Simulation summary

| crystal | space group | system | functional | remark | result | measured |
|---|---|---|---|---|---|---|
| orthorhombic TiNiSi | Pnma | +3.6% shear strain between [010] and [001] | GGA-PBEsol | - | DOS within ~0.4 eV of EF 0.534 states/eV per atom; E_strain 6.362 meV per atom; shear stress τ 4.417 GPa | - |
| chalcopyrite CuBS2 | - | +3.38% shear strain between [110] and [001] | HSE06 | - | calculated band gap 2.75 eV | unstrained CuBS2 (I-42d): band gap = 3.61 eV (powder, UV-Vis diffuse reflectance) |
| SrCu2GeS4 | I-42m | - | SevenNet-l3i5 (machine-learned potential) | - | mean atomic volume 20.9 A^3/atom | SrCu2GeS4 (P32): volume = 20.81 Å³/atom (diffraction) |
| W2Ta2S5Te3 | P3m1 | - | HLE17 | - | DOS within ~0.4 eV of EF 0.444 states/eV per atom | - |
| Sc4PtNi2Al intermetallic | R-3m | -1.5% biaxial strain in the (0001) plane, other dimensions held | r2SCAN+SOC | - | DOS within ~0.2 eV of EF 0.617 states/eV per atom | - |
| ordered MgS0.5Se0.5 | I41/amd | - | LDA | doubtful: it includes the strain energy of another functional's geometry | formation energy -1.43 eV/atom | - |
| cadmium silicon diphosphide chalcopyrite | - | -0.75% biaxial strain in the (001) plane | r²SCAN | - | effective mass of electrons 0.34 m0 | - |
| Rb2MnFeC6N6 | Fm-3m | -0.5% uniaxial strain along [111] | AM05 | - | DOS within ~0.4 eV of EF 0.269 states/eV per atom; electron spin polarization in an energy window around EF -88.70 %; largest on-site spin moment 0.871 μ_B | - |
| BaSn5 intermetallic | P6/mmm | - | r2SCAN+rVV10 | doubtful: it includes the strain energy of another functional's geometry | formation energy -0.33 eV/atom | - |
| cubic scandium dodecaboride | - | at 3 GPa | HSE06 | - | DOS within ~0.4 eV of EF 0.065 states/eV per atom | - |
| CoNi3Al2 intermetallic | Pmmm | spins parallel | MS0 | - | net magnetic moment μ 0.42 μB/atom | - |
| AuAlS2 (gold aluminum sulfide) | P42/m | - | mBJ | - | calculated band gap 4.27 eV | - |
| Pd9NiAg2 intermetallic | P4/mmm | - | GGA-PBEsol | - | density 11.73 g/cc; avg. NN distance rNN 2.703 Å; a 3.884 Å; lattice parameter c 11.56 Å; average nearest-neighbor distance at the 12-coordinate Ag site 2.765 Å | - |
| IrPtCo3Al5 intermetallic | P4mm | - | r²SCAN | doubtful | DOS within ~0.2 eV of EF 0.334 states/eV per atom | - |
| ordered Ba0.5Sr0.5AgSb | P-3m1 | - | PET-MAD-S 1.6 (machine-learned potential) | - | formation energy -0.92 eV/atom | - |
| ordered InGaSn0.5Ge0.5Se3 | Amm2 | - | GGA-PBEsol | - | mean atomic volume 23.0 A^3/atom | - |
| rocksalt magnesium sulphide | Fm-3m | - | LDA | - | mean atomic volume 16.9 A^3/atom | volume = 17.61 Å³/atom (diffraction) |
| C22H12N2O2S | P-1 | at 4 GPa | HSE06+D3(BJ) | - | mean atomic volume 8.3 A^3/atom | C22H12N2O2S (P-1) at ambient pressure: volume = 10.21 Å³/atom (173 K, diffraction) |
| SrZrTeO6 | P312 | - | GGA-PBEsol | - | εs 11.9 | - |
| NaNdSe2 (sodium neodymium selenide) | R-3m | - | r²SCAN | - | largest on-site spin moment 3.069 μ_B | - |
| Mn3Pt5 intermetallic | P2/m | +0.5% biaxial strain in the (001) plane | HISS | - | DOS within ~0.4 eV of EF 0.331 states/eV per atom; largest on-site spin moment 4.412 μ_B | - |
| Cu4P3S4 | P-1 | - | r²SCAN | - | mean atomic volume 18.2 A^3/atom | - |
| Hf9Pd11 intermetallic | I4/m | - | GGA-PBEsol | - | mean atomic volume 17.6 A^3/atom | - |
| TaWV2GeSi | Pm | - | r²SCAN | - | mean atomic volume 14.4 A^3/atom | - |